DFT results

SrMnAsF (space group P4/nmm) by r2SCAN meta-GGA => V/N 19 Å3/atom
Sr3MoO6 (space group P2_1/c) by HSE06 hybrid DFT => calculated E_g^dir 3.97 eV, D_calc 5.17 g/cm^3, energy above the convex hull of competing phases 7 meV/atom
K2PtAs2 (space group Cmcm), element: Pt by r²SCAN, harmonic => lowest Γ-point optical phonon frequency (r2SCAN, negative if imaginary) 25 cm⁻¹, max. phonon frequency at q = 0 (r2SCAN, without NAC) 289 cm⁻¹, DFT (r2SCAN) frequency of the lowest-lying period-doubling lattice mode (imaginary taken as negative) 23 cm⁻¹, frequency of the most unstable phonon mode from r2SCAN (negative, or 0 if all modes are stable) 0 cm⁻¹, maximum phonon energy ħω_max (r²SCAN) 291 cm⁻¹, mean phonon wavenumber at the r²SCAN level 117 cm⁻¹
ZnAl2GeN4 (space group Pmn2_1), temperature: 900, bands: hse06, carriers: electrons, doping: 19 by phonons at Γ and the response to a field (r²SCAN) => AMSET input static dielectric constant ε_0 8.9, effective polar phonon frequency in energy units 96 meV
(101)-oriented inverse spinel Mg2SnO4 surface (space group Imma) by r²SCAN+rVV10 => surface energy per unit area 1.7 J m⁻²
Ti2VO5 (space group Cmcm) by r2SCAN meta-GGA => magnetic moment per atom 0.0 Bohr magnetons per atom
KNdO2 (space group R-3m), temperature: 300, mass of: K, mass: 85.5 by Boltzmann equation in r²SCAN, with K's mass set to 85.5 => κ_l,avg (300 K, BTE, r2SCAN, mass of one element modified) 6.25 W/m-K, maximum directional κ_L at 300 K from the r2SCAN phonon Boltzmann transport equation with one element's mass modified 7.69 W/m-K, smallest principal component of the lattice thermal conductivity tensor at 300 K from the Boltzmann transport equation with r²SCAN and a modified mass for one element 3.37 W/m-K, ratio of maximum to minimum directional lattice thermal conductivity at 300 K from the Boltzmann transport equation with r2SCAN and an altered atomic mass for one element 2.28, orientationally averaged lattice thermal conductivity κ_l at 300 K with monoisotopic elements and mass substitution on one species (Peierls–Boltzmann equation, r2SCAN) 6.38 W/m-K, mean relative phonon linewidth at 300 K (BTE, r2SCAN, one element's mass changed) 2.28 %
MnAl2O4 spinel (space group Fd-3m) by r²SCAN+U, with HSE06's ε∞ => max. Gamma-point phonon frequency (incl. LO/TO splitting) 815 cm⁻¹, 1/ε_∞ − 1/ε_0 0.194
Cs4In2S5 (space group P-1) by r²SCAN+rVV10 => magnetic moment per atom 0.0 Bohr magnetons per atom
chalcopyrite CuBSe2, temperature: 300 by Boltzmann equation in the hybrid HSE06 => average lattice thermal conductivity at 300 K from the Boltzmann transport equation (HSE06) 6.50 W/m-K, lowest principal lattice thermal conductivity (LTC) at 300 K from an HSE06 phonon BTE calculation 6.22 W/m-K, κ_ph anisotropy ratio (max/min, 300 K, HSE06-BTE) 1.14, average phonon broadening relative to mode frequency at 300 K from the BTE with the HSE06 hybrid functional 1.55 %, fractional contribution of the wave-like channel to κ_ph at T = 300 K (BTE, HSE06 force constants) 2.80 %
CrVO4-III by harmonic phonons in HSE06 (as a correction to r²SCAN's, with PBEsol+U's Born charges) => first moment of the normalized HSE06 phonon DOS 440 cm⁻¹, ZPE (HSE06) 81.8 meV/atom, phonon ω_min over cell-doubling q (HSE06, < 0 if imaginary) 99 cm⁻¹, highest HSE06 phonon frequency 1051 cm⁻¹, one-dimensional root-mean-square displacement of oxygen at 0 K (HSE06) 0.0548 angstrom, HSE06 mean force constant of O 275 N/m
HfNi5 (space group F-43m) by r²SCAN+rVV10 => largest atom-resolved magnetic moment 0.63 μ_B, volume magnetization μ_0M 0.24 T, Fermi-level spin polarization magnitude 57 %, lowest energy among non-FM spin configurations, referenced to FM 51 meV per magnetic atom
LaFeSi (space group P4/nmm), (001) surface by r²SCAN+rVV10 => vacuum work function 2.3 eV; vs measured: LaFeSi (P4/nmm): work function = 3.2 eV (powder)
AgGa5Se8 (space group P-42m) by HSE06 hybrid DFT => κ_ph at 300 K along the most thermally conductive direction, from the BTE at the HSE06 level 4.10 W/m-K
Bi4Te5S (space group R-3m) by rev-vdW-DF2 => D_calc 7.50 g/cm^3, energy above the convex hull of competing phases 3 meV/atom
Ti4Rh3 (space group R-3), (3-2-12) surface by r2SCAN meta-GGA => vacuum work function 4.3 eV